With revPBE, Reuss's bound, as under hydrostatic pressure, we obtain for dolomite (CaMg(CO3)2) a compression modulus of 75 GPa. Measurements on CaMg(CO3)2 (R-3) find a bulk modulus of 94 GPa (single crystal, single-crystal X-ray compression).

With r2SCAN+D4, we obtain for NaCl-type CsF a volume of 27 Å³ per atom. Experiment gives it a volume of 27.11 Å³/atom (diffraction).